First-principles data

With DFT-HSE06, we obtain for C$_{16}$H$_{18}$S$_2$ (P$\bar{1}$) a calculated energy band gap of 4.17 eV. With r²SCAN+rVV10, we obtain for Co$_2$NbS$_3$ (P2$_1$/m) a net magnetic moment μ of 0.00 μB/atom. Calculations on Zr5CuBi3 (P63/mcm) with DFT-r2SCAN yield a number of electrons in occupied 4d states per Zr atom of 3.3, a centroid of the occupied Zr 4d PDOS (E$_F$ = 0) of -1.92 eV, a number of electrons in occupied 3d states per Cu atom of 9.6, a centroid of the occupied Cu 3d PDOS (E$_F$ = 0) of -3.37 eV, a number of electrons in occupied 6s states per Bi atom of 1.6 and a centroid of the occupied Bi 6s PDOS (E$_F$ = 0) of -11.85 eV. With DFT-r2SCAN, we obtain for potassium 5-azidotetrazolate (P2$_1$/c) a volume per atom of 14.7 A^3/atom. Experiment gives KCN7 (P21/c) a volume of 14.36 Å³/atom (100 K, diffraction). With r²SCAN+rVV10, we obtain for C$_3$H$_{10}$N$_2$O$_2$ (Pna2$_1$) a calculated energy band gap of 5.20 eV. With DFT-r2SCAN, we obtain for Pd5AgAu6 (Cmmm) an average QTAIM atomic volume of Pd of 15.3 Å³, an average QTAIM atomic volume of Ag of 14.8 Å³ and an average QTAIM atomic volume of Au of 17.5 Å³. Calculations on MgPd$_5$Bi (P4/mmm) with DFT-r2SCAN yield a volume per atom of 17.4 A^3/atom. With r²SCAN+U, we obtain for Li$_4$MnFe$_3$O$_8$ (C2/m) an energy above the hull (EAH) of 33 meV per atom and a mass density of 4.29 g/cc. Calculations on C11H7NO6 (P-1) with r²SCAN+rVV10 yield an E$_{form}$ of -0.31 eV atom⁻¹. With r²SCAN with spin–orbit coupling, we obtain for LaAcCrN$_4$ (P2$_1$/m) a hole-band spin splitting of 0.00 meV, a valence-band spin-splitting coefficient α of 0.00 eV Å, a conduction-band spin splitting of 0.00 meV and a spin-splitting strength α in the conduction band of 0.00 eV Å. Calculations on YAl$_2$CmO$_6$ (Imm2) with DFT-r2SCAN yield a d$_{NN}$(Al–O) of 1.89 angstrom, a d$_{NN}$(Y–O) of 2.26 angstrom and a Cm–O nearest-neighbor distance of 2.31 angstrom. With DFT-r2SCAN, we obtain for Ta$_2$V$_3$B$_6$ (Cmmm) a volume per atom of 9.5 A^3/atom. Calculations on LiAl$_2$PN$_4$ (I$\bar{4}$2m) with DFT-r2SCAN yield an incompressibility of 188 GPa. Calculations on NbMnAs (Pnma) with DFT-r2SCAN yield an E$_{form}$ of -0.53 eV atom⁻¹. Calculations on IO$_{8}$P$_{2}$U (C2/m) with DFT-r2SCAN yield an energy above the hull (EAH) of 4 meV per atom, a cohesive energy E$_c$ of 5.43 eV atom⁻¹, a mass density of 3.94 g/cc and a formation energy per atom including spin-orbit coupling of -2.424 eV atom⁻¹. Calculations on ordered Pt$_3$In$_{0.5}$Al$_{0.5}$ (P4/mmm) with DFT-r2SCAN yield a density of states at the Fermi level with spin-orbit coupling of 0.68 per eV per atom.